We ran WC on V2Ti2C3 (space group #160) (at 6 GPa) and found that its V/N is 10.2 Å3/atom.

We ran PET-OMat-S (machine-learned potential) on FeP (space group #139) and found that its Hill shear modulus is 37.05 GPa, its VRH-averaged elastic modulus E is 104.8 GPa, its Poisson's ratio (Voigt–Reuss–Hill average) is 0.415, its aggregate compressional wave velocity V_P is 6.572 km/s, its polycrystalline transverse sound velocity is 2.505 km/s and its Debye characteristic temperature from elastic data is 367.4 K.

When C38H40Cl6N6O2S2 (space group #2) (at 0.5 GPa) is calculated with rVV10, the lowest Γ-point phonon frequency excluding acoustic modes (imaginary reported as negative) is 33.54 cm⁻¹.

When Mo4Ru6CoNi (space group Cm) is calculated with BEEF-vdW, the N(E) within ~0.4 eV of E_F is 1.065 states/eV per atom.

When Ga2SeS (space group P2/m) (+1% uniaxial strain along [010]) is calculated with DFT (PBEsol), the lattice constant a is 4.489 angstrom, the unit-cell parameter b is 3.795 angstrom, the c-axis lattice parameter is 9.918 angstrom, the mass per unit volume is 4.925 g/cm^3, the average nearest-neighbour interatomic distance is 2.395 angstrom and the minimum first-shell distance around Ga is 2.366 angstrom.

We ran HSE06 hybrid DFT on GaCo3 (space group #63) (no spin) and found that its computed energy band gap is 0.00 eV.

We ran DFT (PBEsol) on Mn2Au4Cu3 (space group C2/m) and found that its magnetic moment is 0.90 μ_B/atom.

We ran AM05 on Hf2Ti4AuSb (space group Pm) (remark: doubtful: it includes the strain energy of another functional's geometry) and found that its E_form is -0.38 eV/atom.

When half-Heusler PdTiGe is calculated with DFT (PBEsol), the V/N is 17.0 Å3/atom. In the lab, PdTiGe (P-62m) shows a volume of 15.52 Å³/atom (293 K, diffraction).

When AlIn6P5Sb2 (space group #160) (-2.4% biaxial strain in the (0001) plane) is calculated with DFT (PBEsol), the V/N is 26.2 Å3/atom.

When RbGeTe2 (space group I4/mcm) (on the lattice of RbSnTe2) is calculated with HSE06 hybrid DFT, the computed energy band gap is 0.00 eV.

When ZnFe (space group #123) is calculated with r2SCAN meta-GGA, the V/N is 12.5 Å3/atom.